r2SCAN predicts that Pt3 Ta3 Ti2 (P63/mcm) has a formation energy of -0.6 eV/atom.
r2SCAN gives Au3 Mg1 (I4/mmm) a formation energy of -0.4 eV/atom.
PBE gives W2Ni3Si (P63/mmc) a formation energy of -0.3 eV/atom.
PBE gives lutetium(III) fluoride (LuF3) (R-3) a formation energy of -3.9 eV/atom. Experiment gives LuF3 (Pnma) a formation enthalpy of -1680 kJ/mol.
r2SCAN+rVV10 predicts that Cl1 O4 S1 Sc1 (C2/c) has a formation energy of -2.3 eV/atom.
r2SCAN predicts that Cu3Mn5O12 (Immm) has a formation energy of -1.6 eV/atom.
PBE gives Sr2AuN (Cmcm) a formation energy of -0.6 eV/atom.
r2SCANh gives lithium hexafluoromanganate(IV) (Li2MnF6) (P42/mnm) a formation energy of -3.0 eV/atom.
r2SCAN+U gives rhombohedral La2NiMnO6 (R-3) a formation energy of -2.8 eV/atom.
r2SCAN gives manganese monotelluride (MnTe) (P4/nmm) a formation energy of -0.6 eV/atom. When MnTe (P63/mmc) is measured, the formation enthalpy is -111.3 kJ/mol (powder, 298 K, calorimetry).
r2SCAN gives Y2Ni3Zn14 (R-3m) a formation energy of -0.3 eV/atom.
PBE gives As2 Co3 Mn3 S1 (P-62m) a formation energy of -0.2 eV/atom.
PBE predicts that B1 Ir2 Pt4 Zr2 (I4/mmm) has a formation energy of -0.8 eV/atom.
r2SCAN+U gives Na3 O4 U1 (Cmmm) a formation energy of -2.6 eV/atom. Experiment gives Na3 O4 U1 (phase not stated) a formation enthalpy of -2025.1 kJ/mol (298 K).
r2SCAN gives CoMnRhS4 (Imma) a formation energy of -0.7 eV/atom.
r2SCAN+rVV10 predicts that Al1 Mn1 Si1 (P4/nmm) has a formation energy of -0.3 eV/atom.